First-principles data

monoclinic Te2SeSO8 [Cm]; mBEEF; CBM effective mass 0.60 m_e
monoclinic BaSr2ZnTe4 [P2/m]; WC; CBM effective mass 0.09 m_e
C7H8S [P21], +3.6% biaxial strain in the (010) plane, other dimensions held; r²SCAN+D4; CBM effective mass 1.50 m_e
monoclinic C2H4N4 [P2_1/c], external pressure of 0.5 GPa; rVV10; CBM effective mass 0.96 m_e
monoclinic SrBi2O4 [C2/m], external pressure of 3 GPa; rev-vdW-DF2; CBM effective mass 0.45 m_e
β-BaHfP2O8; AM05; CBM effective mass 0.67 m_e
C10H4F3NO2S [P21/c], at 2 GPa; rVV10 (remark: doubtful); CBM effective mass 6.95 m_e
trigonal NaLiZnS2 [P3m1], under biaxial strain of +1.5% in the (0001) plane, other dimensions fixed; HSE12; CBM effective mass 0.23 m_e
triclinic C8H14O4 [P1], external pressure of 0.5 GPa; HSE06+D3(BJ) (remark: doubtful); CBM effective mass 5.25 m_e
monoclinic C22H14N2 [P2_1/c]; r²SCAN+rVV10; CBM effective mass 1.56 m_e
monoclinic Cd3Zn2STe4 [Cm]; HSE06; CBM effective mass 0.12 m_e
orthorhombic CdPb2ZnO4 [Imm2], external pressure of 5 GPa; PBEsol; CBM effective mass 0.56 m_e
rhombohedral Ga2Al5Sb7 [R3m], +1% equibiaxial strain in (0001); PBEsol; CBM effective mass 0.10 m_e
rhombohedral RbAgF6 [R-3m]; rSCAN (remark: doubtful); CBM effective mass 3.57 m_e
monoclinic C9H9ClO3 [P2_1], external pressure of 1.5 GPa; rVV10 (remark: doubtful: two programs disagree under rVV10); CBM effective mass 6.32 m_e
trigonal Pb5CdSe3Te3 [P3m1], -4.5% equibiaxial strain in (11-20); HSE06; CBM effective mass 0.18 m_e
SeS [P1]; PBEsol+D3(BJ); CBM effective mass 0.85 m_e
In2GaAlO6 [Cm], +1% biaxial strain in the (010) plane; r2SCAN; CBM effective mass 0.26 m_e
hexagonal SrPdO3 [P6_3/mmc]; WC; CBM effective mass 0.96 m_e
monoclinic NaBiW2S8 [C2/m]; r2SCAN; CBM effective mass 0.56 m_e
1T-hafnium diselenide [P-3m1], under uniaxial strain of +3% in the [0001] direction, other dimensions fixed; HSE06+D3; CBM effective mass 0.46 m_e
triclinic C14H12N2O4 [P-1], external pressure of 3 GPa; sX-LDA (remark: doubtful); CBM effective mass 3.23 m_e
trigonal Hf2ZrSn2S10 [P-3m1]; TASK; CBM effective mass 0.78 m_e
K4Ag3AuZr2S8 [C2], +0.8% uniaxial strain along [001]; HSE06; CBM effective mass 0.39 m_e
Li3GaN2 [Ia-3]; r²SCAN+D3(BJ); CBM effective mass 0.34 m_e
rhombohedral MgZnPbTiO6 [R3], at the lattice parameters of MgZnPbMnO6; r²SCAN+rVV10 (remark: doubtful); CBM effective mass 0.54 m_e
triclinic Cd2CoC10N4O8H14Cl4 [P-1]; PBEsol (remark: doubtful); CBM effective mass 5.10 m_e
open-framework silicon (Si24), uniaxially strained by +0.8% along [001]; HSE06; CBM effective mass 0.29 m_e [observed: unstrained Si (Fd-3m): electron mass = 0.26 mₑ (a conductivity mass)]
trigonal Pb2SnS2Te [P-3m1]; r2SCAN (remark: doubtful); CBM effective mass 0.14 m_e
orthorhombic C2H10N2O5 [P2_12_12], external pressure of 2 GPa; rVV10; CBM effective mass 1.68 m_e
monoclinic strontium orthovanadate [C2/m]; r2SCAN (remark: doubtful); CBM effective mass 2.21 m_e
monoclinic Cs3KAg2As2 [Pm]; TPSS; CBM effective mass 0.35 m_e